Calculated properties

DFT-PBEsol predicts that KMn2H7 [Cmmm] has a lowest optical phonon at the zone centre (negative if imaginary) of 121.9 cm⁻¹.
DFT-HSE06 predicts that Ga2AlN2P [Imm2] (+0.5% biaxial strain in the (010) plane) has a calculated smallest direct gap of 1.275 eV and a median energy of the optical transitions of 6.970 eV.
SOGGA gives La$_{2}$MnRu$_{3}$As$_{4}$ [No. 115] (remark: doubtful: it includes the strain energy of another functional's geometry) a formation energy of -0.66 eV per atom.
DFT-r2SCAN gives Pb$_{3}$Ti$_{2}$SnO$_{9}$ [No. 8] (-3% uniaxial strain along [001]) a hole mass (harmonic mean over directions) of 0.647 m_e, an energy relative to the unstrained cell of 8.865 meV/atom and a uniaxial stress, positive in tension of -7.048 GPa.
EAM (force field) gives MgTiAg$_{4}$ [No. 65] (-0.75% uniaxial strain along [100]) (remark: doubtful: it relaxed to a cell whose proportions differ from the given one's by over 8%) a volume of 18.3 Å³ per atom.
DFT-r2SCAN gives K$_{3}$NaNb$_{4}$O$_{12}$ [No. 229] a calculated smallest direct gap of 1.987 eV.
DFT-HSE06 predicts that ZrPdSi [No. 62] (+3% biaxial strain in the (001) plane) has a calculated band gap of 0.00 eV.
MS-PBEl predicts that Mg4Zn4Se7Te [P3m1] has an electron effective mass of 0.17 electron masses.
DFT-PBEsol predicts that BaCaScTiO6 [F-43m] (on the lattice of BaSrScTiO6) has a density of states within about 0.2 eV of the Fermi level of 0.594 states/eV per atom.
SevenNet-l3i5+D3(BJ) (machine-learned potential) gives KBrF$_{6}$ [No. 166] a formation energy of -1.66 eV per atom.
HLE17 predicts that CuTa$_{2}$O$_{6}$ [No. 65] has a largest spin moment on one atom of 0.590 μB.
HSE06+D3(BJ) gives HfSn$_{4}$S$_{8}$Se$_{2}$ [No. 12] (-1.5% biaxial strain in the (001) plane) a calculated smallest direct gap of 1.797 eV.
DFT-HSE06 predicts that Nb$_{8}$Pd [No. 69] has a density of states within about 0.2 eV of the Fermi level of 0.759 states/eV per atom.
DFT-HSE06 predicts that pyrite-type SiN$_{2}$ (+2.4% biaxial strain in the (001) plane) has an electron effective mass of 0.57 electron masses.
DFT-r2SCAN predicts that Na$_{2}$ZnSiS$_{4}$ [No. 82] (at 2 GPa) has a hole mass (harmonic mean over directions) of 0.728 m_e, an elastic constant C11 of 96.38 GPa, an elastic constant C12 of 37.45 GPa, an elastic constant C13 of 41.03 GPa and an elastic constant C33 of 38.42 GPa.
DFT-r2SCAN gives Na$_{3}$VSSe$_{3}$ [No. 160] (remark: doubtful) a hole mass (harmonic mean over directions) of 4.049 m_e.
DFT-r2SCAN predicts that GdCu2 [Imma] (+1.5% biaxial strain in the (001) plane) has a volume of 18.1 Å³ per atom.
WC predicts that Li$_{3}$VO$_{4}$ [No. 13] (remark: doubtful: it includes the strain energy of another functional's geometry) has a formation energy of -2.41 eV per atom.
DFT-r2SCAN predicts that K$_{4}$ZnAsP [No. 160] (remark: doubtful) has a hole mass (harmonic mean over directions) of 2.435 m_e.
r2SCAN+D3(BJ) predicts that HfSn2S2Se4 [P3m1] has an elastic constant C13 of 10.23 GPa, an elastic constant C33 of 30.66 GPa, an elastic constant C44 of 8.62 GPa and a Poisson's ratio (Hill average) of 0.238.
DFT-PBEsol predicts that FeGa [No. 221] has a volume of 11.6 Å³ per atom. As measured, FeGa (R-3m) has a volume of 13.33 Å³/atom (diffraction).
DFT-PBEsol gives Ca$_{7}$Bi$_{3}$O$_{2}$ [No. 139] a volume of 24.6 Å³ per atom.
DFT-r2SCAN predicts that Cs$_{2}$NaBi [No. 194] (remark: doubtful) has a hole mass (harmonic mean over directions) of 0.823 m_e.
DFT-PBEsol gives AuAg [No. 141] (started as Fddd) a density of states within about 0.2 eV of the Fermi level of 0.259 states/eV per atom, a mean Fermi velocity of 12.22 10⁵ m/s, a shear modulus (Hill average) of 34.08 GPa, a Young's modulus (Hill average) of 94.86 GPa, an elastic constant C11 of 173.0 GPa and an elastic constant C12 of 127.4 GPa.
DFT-PBEsol gives RuAg$_{6}$Pd$_{2}$ [No. 71] a calculated band gap of 0.00 eV.
r2SCAN+D3(BJ) gives Hf$_{3}$PtS$_{4}$Te$_{4}$ [No. 10] (+3% biaxial strain in the (100) plane) a volume of 27.4 Å³ per atom.
DFT-r2SCAN gives Cs$_{4}$Ca$_{2}$Cl$_{4}$IBr$_{3}$ [No. 38] (+1% uniaxial strain along [010], other dimensions held) an electron effective mass of 0.38 electron masses.
RPA@r2SCAN gives Na$_{2}$InH$_{5}$ [No. 123] a formation energy of 0.09 eV per atom.
DFT-r2SCAN predicts that MgCd$_{4}$Zn$_{3}$S$_{8}$ [No. 156] has a hole mass (harmonic mean over directions) of 0.562 m_e.
DFT-PBEsol gives NiAu$_{8}$ [No. 139] (+2% uniaxial strain along [100], other dimensions held) a calculated band gap of 0.00 eV.
HSE12s gives SrPb2Te3 [P-3m1] an onset of strong absorption (10 per μm) of 2.259 eV, a reflectance at 589 nm of 41.53 %, a refractive index at 589 nm of 4.618, an extinction coefficient at 589 nm of 0.173, a refractive index at 193 nm of 0.867 and an extinction coefficient at 193 nm of 1.384.
DFT-r2SCAN predicts that Ni$_{12}$AlAgCu$_{2}$ [No. 2] (+1.5% biaxial strain in the (010) plane) has a density of states within about 0.4 eV of the Fermi level of 0.959 states/eV per atom, a spin polarisation near the Fermi level of -62.89 %, a largest spin moment on one atom of 0.699 μB, an energy relative to the unstrained cell of 3.838 meV/atom and a mean in-plane stress, positive in tension of 3.574 GPa.